Task: estimate the TPSS result for TiReFeIr in No. 99 (at the lattice parameters of TiReFeCo).
Answer: average DOS within approximately ±0.2 eV of the Fermi level 0.824 states/eV per atom, ⟨vF⟩ 2.769 10⁵ m/s, spin polarization around the Fermi energy -21.17 % and largest local magnetic moment (spin contribution) 1.566 μ_B

Q: What does PBEsol give for ordered Mg0.5Cd0.5Te0.75Se0.25 in No. 5 ((001) in-plane biaxial strain of -1.5%)?
A: The CBM effective mass is 0.13 m_e.

Task: estimate the LDA result for rock-salt beryllium selenide (remark: doubtful: it includes the strain energy of another functional's geometry).
Answer: ΔE relative to the ZB phase 494.5 meV atom⁻¹

Task: estimate the GFN1-xTB (tight binding) result for ordered MoS0.25Se1.75 in No. 156 ((0001) in-plane biaxial strain of +1.6%) (remark: doubtful: it relaxed to a cell whose proportions differ from the given one's by over 8%).
Answer: directional harmonic mean hole mass ⟨1/mh*⟩⁻¹ 1.365 m_e, strain-induced change in total energy 4.938 meV atom⁻¹ and average in-plane stress (σxx + σyy)/2 (tensile > 0) 2.405 GPa

Q: What does PBE give for GeIn2S2Te2 in No. 119 (at the lattice parameters of GeSc2S2Te2)?
A: The average DOS within approximately ±0.2 eV of the Fermi level is 0.269 states/eV per atom.

Task: estimate the GFN1-xTB (tight binding) result for ordered W0.5Mo0.5SSe in No. 187 (+2% [1-100] uniaxial strain, lateral dimensions fixed) (remark: without LO-TO splitting).
Answer: highest phonon wavenumber at q = 0 (without LO–TO splitting) 429 cm⁻¹

Q: What does PBE give for ordered CrP0.5As0.5 in No. 31?
A: The spin polarization around the Fermi energy is 29.50 % and the largest local magnetic moment (spin contribution) is 0.793 μ_B.

Q: What does MACE-MPA-0 (machine-learned potential) give for TiRhAl in No. 156?
A: The atomic volume is 15.1 Å³/atom.

Q: What does r2SCAN give for Cu2TlSe2 in No. 139 (+1.5% strain applied along the [100] axis)?
A: The unit-cell parameter c is 14.23 Å, the theoretical density is 7.587 g/cm³, the mean nearest-neighbor separation is 2.644 Å, the shortest Se–neighbor distance in the first coordination shell is 2.447 Å, the maximum distance from Se to its first-shell neighbors is 2.458 Å and the mean transverse normal strain is -0.426 %.
Measurements on unstrained Cu2TlSe2 (I4/mmm) find c = 14.01 Å (X-ray diffraction).

Task: estimate the PBE result for a 2D sheet of CdSiSeTe2 (εyy = +1%, other strain components zero, y in-plane and ⊥ shortest lattice vector).
Answer: strain-induced change in total energy 0.365 meV atom⁻¹ and σ2D (uniaxial, tensile positive) 0.565 N/m

Q: What does PBE0 give for ordered In0.5Ga0.5P0.75Sb0.25 in No. 35 (Ima2 configuration)?
A: The theoretical energy band gap is 1.47 eV.

Task: estimate the Stillinger-Weber (force field) result for ordered Cd0.25Hg0.75S0.625Se0.375 in No. 156.
Answer: atomic volume 26.1 Å³/atom

Task: estimate the r2SCAN result for cubic BaFeO3 in Pm-3m.
Answer: atomic volume 12.2 Å³/atom
As measured, BaFeO3 (R3m) has a volume of 13.08 Å³/atom (293 K, diffraction).

Q: What does PBEsol give for Si5GeN8 in Cc?
A: The theoretical minimum direct energy gap is 4.160 eV.

Q: What does PBE give for YAlS3 in No. 155 (remark: doubtful: it includes the strain energy of another functional's geometry)?
A: The formation energy is -1.46 eV atom⁻¹.

Q: What does PBE give for ScCr5Sn2C2 in No. 139?
A: The atomic volume is 13.7 Å³/atom.

Task: estimate the PBEsol0 result for MoSeTe in No. 186 ((0001) in-plane biaxial strain of +1.6%).
Answer: theoretical energy band gap 1.61 eV

Task: estimate the PBE result for scandium orthoarsenate (ScAsO4) in No. 82.
Answer: softest optical mode frequency at q = 0 (negative if unstable) 64.33 cm⁻¹

Q: What does optB86b-vdW give for ordered Ba0.5Ca0.5TiO3 in No. 160?
A: The CBM effective mass is 0.99 m_e.

Task: estimate the AM05 result for GaAlNAs in Pmm2.
Answer: average DOS within approximately ±0.2 eV of the Fermi level 0.160 states/eV per atom and ⟨vF⟩ 4.507 10⁵ m/s

Task: estimate the PBEsol result for ordered Hf0.5Ti0.5O2 in No. 119 ([110]–[001] shear strain: +0.75%) (remark: doubtful).
Answer: directional harmonic mean hole mass ⟨1/mh*⟩⁻¹ 2.552 m_e

Q: What does PBE+D3(BJ) give for zinc-blende gallium(III) nitride (4 GPa)?
A: The bulk modulus K is 195 GPa.
In the lab, GaN (hexagonal) at ambient pressure shows a bulk modulus of 210 GPa (derived from measured elastic constants, Brillouin scattering).

Task: estimate the PBE result for ordered Fe3Sn0.5Si1.5Pb in No. 156.
Answer: formation energy 0.03 eV atom⁻¹

Task: estimate the LDA result for In2Al3PAs4 in Cm.
Answer: CBM effective mass 0.07 m_e

Task: estimate the PBE result for ordered Sc0.5Al0.5N in No. 166 (remark: without LO-TO splitting).
Answer: highest phonon wavenumber at q = 0 (without LO–TO splitting) 667 cm⁻¹

Task: estimate the PBE+D3(BJ) result for nickel dibromide (NiBr2) in No. 166.
Answer: largest local magnetic moment (spin contribution) 1.367 μ_B
When NiBr2 (R-3m) is measured, the ordered moment is 2 μB (CdCl2 type, for Ni).

Q: What does WC give for CuPt-ordered In0.5Ga0.5Sb ((0001) in-plane biaxial strain of +1.5%)?
A: The softest optical mode frequency at q = 0 (negative if unstable) is 36.02 cm⁻¹.

Q: What does PBE give for LiTaRu2 in No. 225 (at the lattice parameters of LiWRu2)?
A: The mean nearest-neighbor separation is 2.615 Å and the average Ta-site bond length (8 nearest neighbors) is 2.615 Å.

Q: What does PBEsol give for HfNbTi2Si4 in No. 47 ((100) in-plane biaxial strain of +1.6%)?
A: The cell parameter a is 3.571 Å, the length of lattice vector b is 4.490 Å, the unit-cell parameter c is 7.709 Å, the theoretical density is 6.440 g/cm³, the mean nearest-neighbor separation is 2.613 Å and the shortest Hf–neighbor distance in the first coordination shell is 2.683 Å.

Q: What does PBEsol give for ordered AlP0.25As0.5Sb0.25 in No. 6 (+2.4% strain applied along the [001] axis)?
A: The strain-induced change in total energy is 4.124 meV atom⁻¹ and the uniaxial tensile stress (negative in compression) is 2.314 GPa.

Q: What does LDA give for MgMn2Se4 in No. 227 (FM state) (remark: doubtful)?
A: The average DOS within approximately ±0.4 eV of the Fermi level is 0.820 states/eV per atom and the spin polarization around the Fermi energy is -69.52 %.

Task: estimate the MACE-MPA-0 (machine-learned potential) result for TiGeO4 in No. 65 (at the lattice parameters of SnGeO4) (remark: without LO-TO splitting).
Answer: highest phonon wavenumber at q = 0 (without LO–TO splitting) 687 cm⁻¹